{"formula": "ZnTe", "sg": "F-43m", "xc": "WC", "V/N [Å3/atom]": 27.7, "expt.": "volume = 28.22 Å³/atom (diffraction)"}
{"formula": "ordered Sr₂AsBr₀.₅I₀.₅", "sg": "R3̄m", "xc": "DFT-r2SCAN", "V/N [Å3/atom]": 34.7}
{"formula": "Mg₄NiZn₃", "sg": "P4/mmm", "xc": "DFT-r2SCAN", "V/N [Å3/atom]": 16.4}
{"formula": "ordered InBr₀.₅Cl₀.₅", "sg": "Pm", "xc": "DFT-r2SCAN", "V/N [Å3/atom]": 31.1}
{"formula": "AuAlTe₂", "sg": "I4̄2d", "xc": "PBEsol+SOC", "V/N [Å3/atom]": 29.4}
{"formula": "KNaHOCl", "sg": "Pm", "xc": "DFT-PBEsol", "V/N [Å3/atom]": 17.8}
{"formula": "Ag₅Cu", "sg": "P3̄m1", "xc": "DFT-r2SCAN", "V/N [Å3/atom]": 16.4}
{"formula": "In3GaAs4", "sg": "Amm2", "xc": "r2SCAN-L", "V/N [Å3/atom]": 28.8}